At the DFT-PBEsol level, the (010) surface of RbCo<sub>3</sub>O<sub>6</sub> (C2/m, No. 12) (film thickness 12.6 Å) shows a WF of 5.4 eV.
At the PET-MAD-S 1.6 (machine-learned potential) level, Ta<sub>6</sub>C<sub>5</sub> (C2/m, No. 12) shows a formation energy per atom of -0.8 eV per atom.
According to BEEF-vdW, the (100) surface of CoPt3 (I4/mmm) (3.8 Å film) has a N(E) within ~0.2 eV of E<sub>F</sub> of 1.553 states/eV per atom, a degree of spin polarisation around E<sub>F</sub> of -49.94 % and a maximum local spin moment of 2.117 μB.
According to DFT-HSE06, the (010) surface of K<sub>2</sub>Li<sub>2</sub>ThS<sub>4</sub> (C2/m, No. 12) (film thickness 6.2 Å) has a mean nearest-neighbour distance of 2.558 Å, a distance between the top and bottom atomic planes of the slab of 6.619 Å and a minimum atomic pair distance r<sub>min</sub> of 2.305 Å.
According to DFT-HSE06, Mo substituting for Nb in NbVO5 (Pmn21) (25% Mo) has a theoretical largest spacing between adjacent energy levels near the Fermi level of 2.216 eV, a theoretical energy gap between occupied and unoccupied states of 2.216 eV and a total magnetic moment per cell of 1 μB.
According to DFT-PBEsol, a neutral vacant oxygen site (site 7 of 8) in CaLa<sub>3</sub>Fe<sub>4</sub>O<sub>12</sub> (Pm, No. 6) (supercell size: 40 atoms) has a N(E) within ~0.4 eV of E<sub>F</sub> of 0.439 states/eV per atom, a degree of spin polarisation around E<sub>F</sub> of -63.86 %, a total magnetic moment per cell of 25.37 μB and a maximum local spin moment of 3.166 μB.
According to DFT (LDA), Ag<sub>3</sub>AuIn<sub>8</sub> (Ibam, No. 72) has a N(E) within ~0.4 eV of E<sub>F</sub> of 0.363 states/eV per atom.
According to DFT-HSE06, a (001) film of YCoAl2 (about 14 Å thick) has a WF of 4.0 eV.
At the DFT-PBEsol level, the (110) surface of RhZnSb (F-43m, No. 216) (film thickness 8.6 Å) shows a N(E) within ~0.2 eV of E<sub>F</sub> of 0.599 states/eV per atom.
At the DFT-HSE06 level, aluminum-site germanium (site 2 of 3) in ordered Ga<sub>0.625</sub>Al<sub>0.375</sub>Sb (Cm, No. 8) (substituted fraction x = 1/6) (remark: doubtful: it includes the strain energy of another functional's geometry) shows a substitutional energy of 1.4 eV.
At the DFT-r2SCAN level, the (10-11) surface of BaSi2 (P6/mmm) (14.5 Å film) shows a WF of 3.1 eV.
At the DFT-HSE06 level, phosphorus-site arsenic in wurtzite-derived Mg<sub>2</sub>PN<sub>3</sub> (8.33% As doping) shows a theoretical largest spacing between adjacent energy levels near the Fermi level of 4.965 eV and a theoretical energy gap between occupied and unoccupied states of 4.965 eV. As measured, undoped Mg2PN3 (Cmc21) has a band gap of 5.0 eV (powder, diffuse reflectance).
According to r2SCAN+SOC, the (10-10) surface of MgScPt (P-62m, No. 189) (film thickness 6.1 Å) has a WF of 3.6 eV.
At the DFT-HSE06 level, Ta<sub>5</sub>Sb<sub>4</sub> (I4/m, No. 87) shows a N(E) within ~0.4 eV of E<sub>F</sub> of 0.315 states/eV per atom.
According to SG4, ZrRhCuSi2 (I-4m2) has a N(E) within ~0.2 eV of E<sub>F</sub> of 0.501 states/eV per atom.
At the N12 level, the (010) surface of K<sub>3</sub>LaF<sub>6</sub> (C2/m, No. 12) (film thickness 13.3 Å) shows an ionization potential (IP) of 7.3 eV.